DFT results

At the vdW-DF2 level, CrSb2 in Pnnm shows a formation energy of 0.2 eV per atom.
According to DFT-r2SCAN, paraelectric SbSI has a cohesive energy of 2.62 eV per atom.
According to DFT-PBE, monoclinic CuMnO₂ has an isotropic shear modulus of 39.3 GPa, an isotropic Young's modulus of 105 GPa, an isotropic Poisson's ratio of 0.331, an elastic constant C11 of 92.1 GPa, an elastic constant C12 of 49.5 GPa and an elastic constant C13 of 67.8 GPa.
At the BLYP level, L21 Ni₂HfSn shows a volume of 16 Å³ per atom. Experimentally, Ni2HfSn (Fm-3m) has a volume of 15.19 Å³/atom (diffraction).